DFT results

## BiNbO4 (space group Cmmm)
DFT-PBEsol results
calculated smallest direct gap: 1.345 eV
measured: BiNbO4 (P-1): band gap 3.36 eV (powder, diffuse reflectance)